{"compound": "Gd2Zn6Ge3", "space_group": "P-62m, #189", "method": "PBE+U", "V/N [Å³ per atom]": 18.6, "lab value": "volume 18.29 Å³/atom (diffraction)"}
{"compound": "In2GaAlN4", "space_group": "P3m1", "system": "-0.5% biaxial strain in the (0001) plane", "method": "GFN1-xTB (tight binding)", "V/N [Å³ per atom]": 14.9}
{"compound": "Ge5SnN8", "space_group": "Pm, #6", "system": "biaxially strained by +1% in the (100) plane", "method": "DFT (PBE)", "V/N [Å³ per atom]": 13.6}
{"compound": "alpha-Tl", "system": "biaxially strained by +1% in the (0001) plane", "method": "DFT (PBE)", "remark": "doubtful: the k-mesh, or the interpolation on it, may be too coarse", "V/N [Å³ per atom]": 31.9, "lab value": "unstrained Tl (P63/mmc): volume 28.57 Å³/atom (297 K, diffraction)"}
{"compound": "InGaB2N4", "space_group": "P3m1, #156", "method": "PET-OMAD-S (machine-learned potential)", "V/N [Å³ per atom]": 9.4}
{"compound": "In3GaSe3S", "space_group": "P3m1, #156", "method": "SevenNet-0+D3(BJ) (machine-learned potential)", "V/N [Å³ per atom]": 27.5}
{"compound": "Al4P2AsSb", "space_group": "Pmm2, #25", "system": "external pressure of 6 GPa", "method": "DFT (PBEsol)", "V/N [Å³ per atom]": 21.5}
{"compound": "Ba2YGaTe5", "space_group": "Cmc21, #36", "system": "-1.2% strain applied along the [001] axis", "method": "DFT-LDA", "V/N [Å³ per atom]": 33.3, "lab value": "unstrained Ba2YGaTe5 (Cmc21): volume 34.73 Å³/atom (153 K, diffraction)"}
{"compound": "Li2PbO2", "space_group": "C2/c", "method": "DFT (PBE)", "V/N [Å³ per atom]": 15.0}
{"compound": "cubic MnZrF6", "method": "PET-OMat-S (machine-learned potential)", "V/N [Å³ per atom]": 18.0}
{"compound": "rock-salt NaF", "method": "DFT (PBE)", "V/N [Å³ per atom]": 12.9, "lab value": "volume 12.44 Å³/atom (303 K, diffraction)"}
{"compound": "α-Ge", "method": "Tersoff (force field)", "V/N [Å³ per atom]": 22.6, "lab value": "volume 22.63 Å³/atom (diffraction)"}
{"compound": "ZrO2", "space_group": "P42/nmc", "method": "DFT (PBE)", "V/N [Å³ per atom]": 11.6, "lab value": "volume 11.16 Å³/atom (diffraction)"}
{"compound": "RuCo2NiSi8", "space_group": "Cmmm, #65", "system": "external pressure of 5 GPa", "method": "CHGNet 0.3.0 (machine-learned potential)", "remark": "doubtful: it relaxed to a cell whose proportions differ from the given one's by over 8%", "V/N [Å³ per atom]": 13.2}
{"compound": "C14 Laves phase TiFe2", "method": "DFT (PBEsol)", "remark": "doubtful", "V/N [Å³ per atom]": 11.8, "lab value": "volume 12.89 Å³/atom (diffraction)"}
{"compound": "CsRb3Fe2O5", "space_group": "C2/c, #15", "method": "PBE+U", "V/N [Å³ per atom]": 21.7}
{"compound": "SrTl", "space_group": "Pm-3m, #221", "method": "MACE-MPA-0 (machine-learned potential)", "V/N [Å³ per atom]": 34.9, "lab value": "volume 32.92 Å³/atom (diffraction)"}
{"compound": "LiMgAuSn", "space_group": "F-43m, #216", "method": "DFT (PBEsol)", "V/N [Å³ per atom]": 18.0, "lab value": "volume 16.89 Å³/atom (diffraction)"}
{"compound": "Al2Pb", "space_group": "Fm-3m", "method": "r2SCAN meta-GGA", "V/N [Å³ per atom]": 26.7}
{"compound": "ZrSSe", "space_group": "P-3m1, #164", "method": "PET-MAD-S 1.6+D3(BJ) (machine-learned potential)", "V/N [Å³ per atom]": 24.0}
{"compound": "In2Ga2AlAs5", "space_group": "R3m, #160", "system": "+1% strain applied along the [1-100] axis", "method": "PET-MAD-S 1.6 (machine-learned potential)", "V/N [Å³ per atom]": 25.2}
{"compound": "C3Si5", "space_group": "Pm, #6", "method": "DFT (PBE)", "V/N [Å³ per atom]": 12.8}
{"compound": "HfSi5Ge6", "space_group": "Cm, #8", "method": "SevenNet-l3i5 (machine-learned potential)", "V/N [Å³ per atom]": 21.4}
{"compound": "ilmenite-type ZnTiO3", "space_group": "R-3, #148", "method": "r2SCAN meta-GGA", "V/N [Å³ per atom]": 10.3}